Formula; Symmetry; System; Method; Remark; Computed band gap Eg [eV]; experiment
TlGaTe2; -; 2D sheet, uniaxial strain of +1.5% in the sheet plane, transverse to the shortest primitive vector, no Poisson relaxation; HSE06@PBE; -; 1.23; -
Sr2HfGeO6; #225; 5 GPa; PBE; -; 4.92; -
ordered CdS0.5Se0.5; #129; -; LDA (VWN); -; 0.00; -
ordered Hf0.5Zr0.5S2; #164; -2.4% [1-100] uniaxial strain, lateral dimensions fixed; GLLB-SC; -; 1.47; -
NaGe3P3; #26; biaxially strained by -2% in the (001) plane; HSE03; -; 1.56; unstrained NaGe3P3 (Pmc21): optical gap 2.06 eV (at an unstated temperature, by diffuse reflectance)
GeSb2SeTe3; -; 2D sheet; HSE06; doubtful: the k-points may have missed a band edge, or a crossing of bands; 0.47; -
antiperovskite Co3InN; -; -; RPBE; -; 0.00; -
ordered Ge0.5Si2.5N4; #6; (001) biaxial strain, ε∥ = +2%, ε⊥ = 0; LDA; -; 3.63; -
ZnCd; Pm-3m; at 1 GPa; PW91; -; 0.00; -
YbC6; P63/mmc; -; r2SCAN; -; 0.00; band gap 0 eV (a metal, no gap)
SiO2; #15; -; HSE06; -; 7.33; SiO2 (phase not stated): band gap 9.0 eV (indirect)
ordered In0.25Ga0.75S; #156; -; PBE0; -; 2.85; -
PbHgSeTe; P63mc; +2.4% biaxial strain in the (0001) plane; GW (G₀W₀@PBE); -; 0.59; -
Tl2BiSbS4; #12; +1.5% shear, axes [100] and [010]; r2SCAN; -; 0.26; -
Pt2PdNiGe4; Pm; at 1.5 GPa; PW91; -; 0.00; -
Al2CS; P3m1; -2.4% biaxial strain in the (11-20) plane, other dimensions held; SCAN; -; 1.88; -
cubic perovskite RbMgF3; Pm-3m; -; HSE06; -; 9.53; -
galena (PbS); Fm-3m; +1.5% biaxial strain in the (001) plane; WC; -; 0.44; unstrained PbS (cubic, Fm-3m): band gap 0.41 eV (298 K)
Fe3Pt2; #123; -; PBE; -; 0.00; -
Ni8GeSi7; Cm; -0.5% biaxial strain in the (001) plane; LDA; -; 0.00; -
CoSe; P63/mmc; -3.6% uniaxial strain along [0001]; PBEsol; -; 0.00; -
ScBN2; #8; biaxially strained by +2.4% in the (100) plane; PBEsol; -; 0.61; -
Ruddlesden-Popper Ba2SnO4; I4/mmm; -; r2SCAN; -; 3.35; -
ZrRuN2; #166; +2.4% shear, axes [0001] and [1-100]; PBE; -; 0.41; -
AlB2P3; P3m1; -; PW91; -; 0.23; -
GeAs2S2Te2; #119; -; optB86b-vdW; -; 0.00; -
HfTa; #166; -; PBEsol; -; 0.00; -
TiOCl; #59; biaxially strained by +1.5% in the (001) plane; LDA; -; 0.00; unstrained TiOCl (Pmmn): band gap 1.8 eV (bulk)
WSO6; #99; -; HSE06@PBE; -; 3.15; -
PbPS3; -; 2D sheet, +2% in-plane biaxial strain; PBE; -; 1.84; -
MgZnAs2O7; #12; C2 configuration, 67% heteroatomic pairs; HSE06@PBE; doubtful: the cells may differ in a second way, such as a distortion that only some of them made, so their differences needn't come from the stated change; 4.43; -
Pb2SnTiO6; #99; -; HSE06; -; 2.27; -